{"compound": "GeAsSe", "system": "ultrathin sheet, +1% in-plane biaxial strain", "method": "HSE06+D3(BJ)", "ionization energy [eV]": 6.24}
{"compound": "AlRbO2", "space_group": "Fd-3m, #227", "system": "same cell size and shape as KAlO2", "method": "DFT-PBE", "remark": "doubtful", "hole effective mass (harmonic mean over directions) [m₀]": 1.730}
{"compound": "Ag3Fe3Sb2", "space_group": "P4mm, #99", "method": "DFT-PBEsol", "net spin moment [μ_B/atom]": 0.86}
{"compound": "TiHfMgO5", "space_group": "Amm2, #38", "system": "uniaxial strain ε = -1.2% along [001]", "method": "DFT-PBEsol", "calculated band gap [eV]": 3.09}
{"compound": "HgAuAgSiTe4", "space_group": "I-4, #82", "method": "DFT (LDA)", "a [angstrom]": 6.242, "c-axis length [angstrom]": 12.19, "crystallographic density D_x [g/cm³]": 7.298, "avg. NN distance r_NN [angstrom]": 2.617}
{"compound": "CdSnSeTe", "space_group": "Pmm2, #25", "method": "DFT-PBEsol", "crystallographic density D_x [g/cm³]": 6.569, "avg. NN distance r_NN [angstrom]": 2.821, "a [angstrom]": 4.340, "b lattice parameter [angstrom]": 5.755, "c-axis length [angstrom]": 4.430, "average of the 4 shortest interatomic distances from the Cd site [angstrom]": 2.848}
{"compound": "SnSc2CdO6", "space_group": "P-6m2, #187", "method": "DFT-r2SCAN", "enthalpy of formation [eV/atom]": -2.44}
{"compound": "C11b NbSi2", "space_group": "I4/mmm", "system": "+1% biaxial strain in the (001) plane, other dimensions held", "method": "DFT (LDA)", "softest optical mode frequency at q = 0 (negative if unstable) [cm⁻¹]": 254.1}
{"compound": "ε-Cu3Sn", "space_group": "Pmmn", "system": "+3.6% biaxial strain in the (001) plane, other dimensions held", "method": "DFT-PBEsol", "avg. NN distance r_NN [angstrom]": 2.633, "minimum first-shell coordination distance d_min of Sn [angstrom]": 2.747, "distance from tin to the furthest atom in its first coordination sphere [angstrom]": 2.827}
{"compound": "ordered InP0.5As0.5", "space_group": "Cm, #8", "method": "PET-OMat-S+D3(BJ) (machine-learned potential)", "G_VRH [GPa]": 27.95, "E_VRH [GPa]": 72.39, "Hill-averaged Poisson ratio": 0.295, "empirical Vickers hardness estimate [GPa]": 4.220, "speed of sound (longitudinal, polycrystalline) [km/s]": 4.319, "polycrystalline transverse sound velocity [km/s]": 2.329}
{"compound": "InBi2Sb3Te9", "system": "ultrathin sheet", "method": "DFT-PBEsol", "remark": "doubtful", "conduction band minimum below the vacuum level [eV]": 4.53}
{"compound": "ordered NiAs0.5Sb0.5", "space_group": "P-6m2, #187", "method": "DFT-PBEsol", "mean atomic volume [Å³ per atom]": 15.4}
{"compound": "Ti2PbCaO6", "space_group": "P4/mmm, #123", "method": "DFT-r2SCAN", "remark": "doubtful", "hole effective mass (harmonic mean over directions) [m₀]": 1.383}
{"compound": "CrSb", "space_group": "P6_3/mmc, #194", "system": "input structure: wurtzite (B4)", "method": "DFT-r2SCAN", "remark": "doubtful: it includes the strain energy of another functional's geometry", "energy relative to the P63/mmc phase [meV atom⁻¹]": 270.6}
{"compound": "LiInO", "space_group": "P4/mmm, #123", "system": "-0.8% (110) biaxial strain", "method": "DFT-r2SCAN", "density of electronic states g(E) within roughly 0.2 eV on either side of the Fermi level [states/eV per atom]": 0.117}
{"compound": "RbMgLaMoO6", "space_group": "F-43m", "method": "DFT-PBE", "mean atomic volume [Å³ per atom]": 12.8}
{"compound": "KCu3O2", "space_group": "R-3m", "method": "DFT-PBEsol", "softest optical mode frequency at q = 0 (negative if unstable) [cm⁻¹]": 71.29, "mean high-frequency relative permittivity": 5.229, "polarization-averaged long-wavelength refractive index": 2.287}
{"compound": "GeTeO4", "space_group": "Cmmm, #65", "method": "DFT-PBEsol", "CBM effective mass [m₀]": 0.87}
{"compound": "MgSiO3", "space_group": "C2/m, #12", "method": "rigid-ion Morse (force field)", "softest optical mode frequency at q = 0 (negative if unstable) [cm⁻¹]": 150.2}
{"compound": "NbTa", "space_group": "Cmmm", "method": "DFT-PBE", "crystallographic density D_x [g/cm³]": 12.46, "avg. NN distance r_NN [angstrom]": 2.871, "a [angstrom]": 3.315, "b lattice parameter [angstrom]": 4.695, "c-axis length [angstrom]": 4.687, "average of the 8 shortest interatomic distances from the Ta site [angstrom]": 2.872}
{"compound": "TaVSi4", "space_group": "Amm2, #38", "method": "SevenNet-l3i5 (machine-learned potential)", "mean atomic volume [Å³ per atom]": 14.0}
{"compound": "Co2PtSi6", "space_group": "Immm, #71", "method": "DFT-r2SCAN", "remark": "doubtful: it includes the strain energy of another functional's geometry", "enthalpy of formation [eV/atom]": -0.43}
{"compound": "PbHgSTe", "space_group": "R3m, #160", "system": "same cell size and shape as CdPbSTe", "method": "DFT-PBEsol", "softest optical mode frequency at q = 0 (negative if unstable) [cm⁻¹]": 56.04}
{"compound": "ordered Ta0.5Nb0.5Sb", "space_group": "Imm2, #44", "method": "DFT-PBE", "enthalpy of formation [eV/atom]": -0.07}
{"compound": "NbTaO5", "space_group": "P2/m, #10", "system": "-0.5% (100) biaxial strain", "method": "DFT-r2SCAN", "remark": "doubtful", "CBM effective mass [m₀]": 0.73}
{"compound": "TiN", "space_group": "Fm-3m", "system": "on the lattice of HfN", "method": "DFT-PBEsol", "remark": "without LO-TO splitting", "highest optical phonon frequency at Γ [cm⁻¹]": 319}
{"compound": "Fe2PtPd", "space_group": "P4/mmm", "system": "spins ferromagnetic", "method": "DFT-r2SCAN", "density of electronic states g(E) within roughly 0.4 eV on either side of the Fermi level [states/eV per atom]": 0.607, "spin polarisation in the vicinity of the Fermi level [%]": -60.20, "maximum local spin moment [Bohr magnetons]": 3.404}
{"compound": "MoRe3Te8", "space_group": "P-6m2, #187", "method": "PET-OMat-S (machine-learned potential)", "remark": "doubtful: it includes the strain energy of another functional's geometry", "enthalpy of formation [eV/atom]": 0.07}
{"compound": "ordered In0.5Ga0.5N", "space_group": "R-3m, #166", "method": "HSE06@PBE", "calculated minimum direct band gap [eV]": 1.657, "lab value": "In0.5Ga0.5N (alloy, wurtzite, P63mc): band gap 1.75 eV (film, 295 K, optical absorption)"}
{"compound": "NiBr3", "space_group": "R-3, #148", "system": "same cell size and shape as CrBr3", "method": "DFT-PBE", "net spin moment [μ_B/atom]": 0.25}
{"compound": "LaBaLiTeO6", "space_group": "F-43m, #216", "system": "at 16 GPa", "method": "mBJ", "calculated minimum direct band gap [eV]": 3.909}
{"compound": "Zn6Mn", "space_group": "Cmmm, #65", "method": "PET-OMat-S (machine-learned potential)", "enthalpy of formation [eV/atom]": 0.02}